Simulation summary

When shandite-type Ni3Sn2S2 (R-3m) is calculated with r2SCAN with spin-orbit coupling, the r2SCAN+SOC band gap is 0.00 eV and the non-trivial energy gap calculated with r2SCAN is 0.00 eV.
We ran DFT-r2SCAN on Hg2GaTe3I (P1) and found that its optical dielectric constant calculated with r2SCAN is 8.78.
We ran r2SCAN+rVV10 on lithium tetrachloroaluminate (LiAlCl4) (I-4) and found that its average volume per atom is 24.9 Å^3/atom. Measurements on LiAlCl4 (P21/c) find a volume of 24.63 Å³/atom (diffraction).
When TlH2SCl (Pmma) is calculated with r2SCAN+rVV10, the ρ is 3.97 g/cc, the energy relative to the most stable decomposition products is 51 meV per atom and the cohesive energy (E_coh) is 2.82 eV/atom.
We ran a calculation of effective masses (r2SCAN on HSE06's structure, without spin-orbit coupling) on double perovskite La2MgGeO6 and found that its ⟨mh*⟩ is 1.88 m_e, its electron density-of-states effective mass is 3.52 m_e, its m*e along the lightest axis is 2.10 m_e, its maximum directional electron effective mass is 2.32 m_e, its energy separation to the next conduction band at the CBM is 0.00 eV and its DOS effective mass md* for holes is 8.93 m_e.
We ran r2SCAN+rVV10 on CsInTe2 (I4/mcm) and found that its ρ is 5.38 g/cc, its energy relative to the most stable decomposition products is -73 meV per atom and its cohesive energy (E_coh) is 3.03 eV/atom.
When ZrZnGa2 (P4/mmm) is calculated with DFT-PBEsol, the total magnetic moment per atom is 0.00 Bohr magnetons per atom.
We ran DFT-r2SCAN on CaYb2Ga2H2 (I4/mmm) and found that its ρ is 6.81 g/cc, its cohesive energy (E_coh) is 2.98 eV/atom and its D(EF) is 0.644 per eV per atom.
We ran DFT-HSE06 on Sc2TeO6 (P-31m) and found that its total magnetic moment per atom is 0.00 Bohr magnetons per atom.
We ran r2SCAN+rVV10 on Cs2Zn10P3Br13 (Cm) and found that its Debye average elastic wave velocity (vm) is 1.81 km/s, its max. P-wave velocity VP over all directions is 3.29 km/s, its lowest elastic wave velocity along any direction is 1.29 km/s, its longitudinal acoustic impedance of the polycrystalline aggregate is 12.8 MRayl and its minimum lattice thermal conductivity at room temperature (Cahill model) is 0.37 W/m-K.
When In2(CN2)3 (C2/m) is calculated with r2SCAN+rVV10, the average volume per atom is 13.8 Å^3/atom.
We ran DFT-r2SCAN on Y2ZrO5 (P21/c) and found that its computed Eg (direct) is 4.48 eV.